Computed values

(100)-oriented ordered Zr$_{0.25}$Ti$_{0.75}$O$_2$ surface (space group No. 65), 9.7 Å thick film by revPBE (remark: doubtful: it includes the strain energy of another functional's geometry) → specific surface energy 0.6 J m⁻²
(001)-oriented rutile germanium dioxide surface, 7.2 Å thick film by DFT (PBEsol) → conduction band minimum below the vacuum level 6.4 eV
B2 TaMo by DFT (PBEsol) (remark: doubtful: it includes the strain energy of another functional's geometry) → enthalpy of mixing ΔH$_{mix}$ with respect to pure Im$\bar{3}$m molybdenum and Im$\bar{3}$m tantalum -191.5 meV per atom
ordered In$_{0.5}$Ga$_{0.5}$Se (space group No. 160), cadmium on the gallium site (Cd$_{Ga}$), sublattice concentration 1/7 by PBE+D3(BJ) → substitution energy 0.6 eV
Y3Sc4N7 (space group R3m), Al substituting for Y (site 3 of 3), 1 in 9 by r2SCAN+D3(BJ) → theoretical maximum gap around the Fermi energy 0.426 eV, theoretical ε(lowest unoccupied) − ε(highest occupied) 0.426 eV
MgAl3B8 (space group P6/mmm), neutral Al vacancy (site 2 of 2), 48-atom cell by SCAN → density of states within about 0.4 eV of the Fermi energy 0.097 states/eV per atom
ordered MgCdSn$_{0.5}$Si$_{0.5}$O$_4$ (space group No. 44) by DFT (PBE) (remark: doubtful: it includes the strain energy of another functional's geometry) → E$_{form}$ -1.9 eV atom⁻¹
Ga5AlPAs5 (space group P3m1), Te substituting for As (site 4 of 5), 20% Te by HSE06 hybrid DFT (remark: doubtful) → net μ$_{spin}$ per cell 0.487 Bohr magnetons, largest local magnetic moment (spin contribution) 0.095 Bohr magnetons
ordered In$_{0.5}$Ga$_{0.5}$Se$_{0.5}$Te$_{0.5}$, neutral selenium antisite on the tellurium site (Se$_{Te}$) in a sheet, 36-atom simulation cell by DFT (PBE) (remark: doubtful) → conduction band minimum below the vacuum level 4.4 eV
eta-AuSn$_4$ (space group No. 68) by DFT (PBEsol) → unit cell dimension a 6.488 Å, b 11.77 Å, c-axis lattice parameter 6.523 Å, ρ 8.958 g/cm³, mean nearest-neighbour distance 2.862 Å, closest atom–atom distance 2.862 Å; vs expt.: a = 6.516 Å (298 K, Bond X-ray diffractometry, on the paper's own axes); AuSn4 (Aea2): density 8.931 g/cm³ (297.8 K, specific gravity of alloy at this composition)
ordered Ga$_{0.5}$Al$_{0.5}$As$_{0.5}$Sb$_{0.5}$ (space group No. 156), at a (0001) biaxial strain of -2%, indices referred to the ordered structure's axes by PBE0@PBE → theoretical maximum gap around the Fermi energy 1.861 eV, theoretical ε(lowest unoccupied) − ε(highest occupied) 1.861 eV
In3Al4P5As2 (space group P1), Ge substituting for As (next to 1 Al and 3 In), 1 in 4 by SevenNet-l3i5 (machine-learned potential) → substitution energy 0.9 eV
ZrTa2C3 (space group Immm), neutral C vacancy (site 2 of 2), 30-atom cell, from the pure elements by DFT (PBE) → E$_f$ 0.5 eV
ordered Cs$_{0.5}$K$_{0.5}$RbZrF$_6$ (space group No. 156) by r2SCAN meta-GGA → effective mass of electrons 4.37 m_e
In$_3$Al$_2$GaP$_3$As$_3$ (space group No. 8) by PET-OMAD-S (machine-learned potential) → θ$_D$^el 307.7 K
BeZnTa$_6$Ga$_2$ (space group No. 38) by WC (remark: doubtful: it includes the strain energy of another functional's geometry) → ΔE$_{mix}$ vs. C2/m BeTa$_3$Ga and C2/m ZnTa$_3$Ga -0.258 meV per atom
(100)-oriented monoclinic sodium nickel oxide surface, 7.5 Å thick film by DFT (PBEsol) → vacuum work function 5.7 eV
(001)-oriented scheelite-type zirconium germanate surface, 5.3 Å thick film by DFT (PBE) → specific surface energy 0.8 J m⁻²
HfTiSe2Te2 (space group P2/m) by DFT-LDA → theoretical E$_g$ 0.0 eV
(0001)-oriented α-quartz silica surface, 11.0 Å thick film by DFT (PBE) → mean nearest-neighbour distance 1.603 Å, geometric slab thickness excluding atomic radii 10.27 Å, closest atom–atom distance 1.527 Å
IrPd$_2$NiGe$_2$ (space group No. 115), neutral iridium antisite on the nickel site (Ir$_{Ni}$), 24-atom cell, chemical potentials of the pure elements by MACE-MPA-0 (machine-learned potential) → E$_f$ 0.9 eV
(010)-oriented Rb$_2$Pd$_3$Se$_4$ surface (space group No. 70), 8.3 Å thick film by DFT (PBEsol) → mean nearest-neighbour distance 2.640 Å, geometric slab thickness excluding atomic radii 6.889 Å, closest atom–atom distance 2.369 Å
magnesium silicide (space group No. 225), aluminum on the magnesium site (Al$_{Mg}$), sublattice concentration 1/32 by rev-vdW-DF2 (remark: doubtful: it includes the strain energy of another functional's geometry) → substitution energy 0.8 eV
Si$_6$Ge$_5$Sn (space group No. 156), cobalt on the silicon site (Co$_{Si}$) (site 3 of 6), sublattice concentration 1/18 by DFT (PBEsol) → unit cell dimension a 3.956 Å, c-axis lattice parameter 19.41 Å, ⟨d⟩ from the doped site to its 4 NNs 2.248 Å, ΔV$_{atom}$/V$_{atom}$ -0.969 %
MnCoFe$_4$O$_8$ (space group No. 216) by MACE-MPA-0 (machine-learned potential) → polycrystalline transverse sound velocity 3.533 km s⁻¹, θ$_D$^el 521.1 K
(100)-oriented Ti$_2$CSi surface (space group No. 31), 8.9 Å thick film by r2SCAN+rVV10 → vacuum work function 3.9 eV
SnGeS2Se2 (space group Cm), sheet, 2 layers by revPBE+D3(BJ) → ionization energy 5.9 eV
Co$_3$PtSi$_4$ (space group No. 146) by DFT (PBEsol) → mean atomic volume 11 Å³/atom
(010)-oriented ZrTa surface (space group No. 65), 11.9 Å thick film by DFT (PBE) → vacuum work function 4.0 eV
(11$\bar{2}$0)-oriented Al$_2$BAs$_3$ surface (space group No. 156), 7.7 Å thick film by DFT (PBE) → conduction band minimum below the vacuum level 4.3 eV
FeTaS$_4$ (space group No. 187), neutral sulfur monovacancy (V$_{S}$) (next to 3 Ta), 24-atom simulation cell by PBE+D3(BJ) → average outward displacement of the defect's nearest neighbors 0.142 Å, displacement d$_{max}$ of the most displaced host atom 0.289 Å
(100)-oriented PtRu$_2$GaAl$_2$ surface (space group No. 65), 8.5 Å thick film by PET-OMat-S (machine-learned potential) → specific surface energy 1.8 J m⁻²